| formula | symmetry | case | theory | remark | result | observed |
|---|---|---|---|---|---|---|
| zinc-blende CdS | F-43m | +1% biaxial strain in the (110) plane, other dimensions held | r²SCAN | - | ⟨dNN⟩ 2.563 angstrom; shortest Cd–neighbor distance in the first coordination shell 2.563 angstrom; maximum distance from Cd to its first-shell neighbors 2.566 angstrom | - |
| L21 AlRh2Mn | - | - | vdW-DF2 | - | mean atomic volume 14.6 Å3/atom | - |
| WMoRu2 | P4/mmm | - | SOGGA | - | compression modulus 326 GPa | - |
| CuPtHfSi2 | No. 119 | - | MACE-MPA-0 (machine-learned potential) | - | Hill shear modulus 60.69 GPa; Young's modulus (Voigt–Reuss–Hill average) 163.8 GPa; C11 224.7 GPa; C12 130.3 GPa; C13 159.3 GPa; C33 333.0 GPa | - |
| Ta5Ru | Cmmm | - | r²SCAN | - | mean atomic volume 17.1 Å3/atom | - |
| indium monobismuthide | No. 129 | +1.6% biaxial strain in the (001) plane | HSE | - | frequency of the lowest Γ-point optical mode (negative values denote imaginary frequencies) 40.89 cm^-1 | - |
| 2H-SnS2 | P-3m1 | +1.6% biaxial strain in the (10-10) plane | rVV10 | - | mean atomic volume 24.2 Å3/atom | - |
| LiNbO3-type zinc metatitanate | No. 161 | -0.8% uniaxial strain along [1-100] | r²SCAN | - | strain energy Es 0.491 meV atom⁻¹; axial stress under uniaxial loading (tensile positive) -1.926 GPa | - |
| Ga2Sc | No. 63 | - | r²SCAN | - | mean atomic volume 18.3 Å3/atom | Ga2Sc (Imma): volume = 18.06 Å³/atom (diffraction) |
| AgHg2InSe2S2 | Cm | - | HISS+SOC | - | calculated E_gap 0.74 eV | - |
| lanthanum sulfofluoride | No. 187 | - | r²SCAN | - | compression modulus 94 GPa | - |
| CsLiTeCl6 | P312 | - | GGA-PBEsol | - | E_f -1.27 eV per atom | - |
| AuCuRb2C4 | No. 47 | at 1 GPa | GGA-PBEsol | - | frequency of the lowest Γ-point optical mode (negative values denote imaginary frequencies) 26.34 cm^-1 | - |
| PtHfSSe3 | No. 156 | +3% biaxial strain in the (0001) plane | rVV10 | - | strain energy Es 18.45 meV atom⁻¹; ⟨σ∥⟩ (tension positive) 4.055 GPa | - |
| Cu2Ti2C | No. 166 | - | MACE-MPA-0 (machine-learned potential) | - | C44 51.51 GPa; isotropic Poisson ratio (VRH) 0.343; longitudinal sound speed in the polycrystalline material 5.723 km/s; polycrystalline transverse sound velocity 2.796 km/s; ΘD (elastic) 395.6 K | - |
| LuBa2PO6 | No. 225 | - | GGA-PBEsol | - | mean atomic volume 12.4 Å3/atom | - |
| BiSbO3 | No. 33 | - | DFT-LDA | - | calculated E_gap 2.32 eV | - |
| Mo2CrK3O6 | No. 12 | - | GGA-PBEsol | not the ground state | E_f -1.61 eV per atom | - |
| Ni4Nb4Si3Ge | No. 107 | - | MACE-MPA-0 (machine-learned potential) | - | Hill shear modulus 89.96 GPa; Young's modulus (Voigt–Reuss–Hill average) 234.8 GPa; maximum phonon frequency at Γ (simulation cell) 402.4 cm^-1; mixing enthalpy with respect to P4/nmm NbNiSi and P4/nmm NbNiGe 1.944 meV atom⁻¹; isotropic Poisson ratio (VRH) 0.305; longitudinal sound speed in the polycrystalline material 6.511 km/s | - |
| LaCo2B2 | I4/mmm | - | PBEsol+DMFT | - | max. long-lived d moment (PM state) 0.051 μ_B; largest instantaneous d-electron local moment 1.416 μ_B; ratio of the quasiparticle effective mass to the band mass 1.151 | - |
| bromellite (beryllium monoxide) | - | -1% uniaxial strain along [1-100] | HISS | - | calculated E_gap 10.92 eV | unstrained BeO (P63mc): band gap = 10.6 eV |
| Al2In2Sc3N7 | No. 166 | - | HSE | - | E_f -1.11 eV per atom | - |
| Mo2RhNi | P4/mmm | - | GGA-PBEsol | - | electrical resistivity at 300 K 14.9 μΩ·cm | - |
| TaVN2 | P31m | - | PBEsol+DMFT | - | max. long-lived d moment (PM state) 0.121 μ_B; largest instantaneous d-electron local moment 1.696 μ_B; ratio of the quasiparticle effective mass to the band mass 1.220 | - |
| La2Y2O4TeSe | Amm2 | -1% biaxial strain in the (001) plane | GGA-PBEsol | - | calculated E_gap 2.12 eV | - |
| CdBa2 | No. 12 | - | HSE | - | electronic density of states near the Fermi level (within about 0.4 eV) 0.879 states/eV per atom; maximum phonon frequency at Γ (simulation cell) 84.39 cm^-1 | - |
| AuAsS2 | No. 8 | on the lattice of AuPS2 | OFR2 | - | calculated E_gap 0.00 eV | - |
| GaPtSr | No. 194 | - | vdW-DF2 | - | E_f -0.98 eV per atom | - |
| Ta3Mo3Pt2 | R32 | - | GGA-PBEsol | - | electronic density of states near the Fermi level (within about 0.2 eV) 1.029 states/eV per atom | - |
| HfWS3Se | No. 156 | - | r²SCAN+rVV10 | - | frequency of the lowest Γ-point optical mode (negative values denote imaginary frequencies) 26.28 cm^-1 | - |
| AlRh2Mo | No. 123 | - | r²SCAN | - | mean atomic volume 13.8 Å3/atom | - |
| Mg3Ca5Si4 | No. 215 | - | GGA-PBEsol | - | compression modulus 43 GPa | - |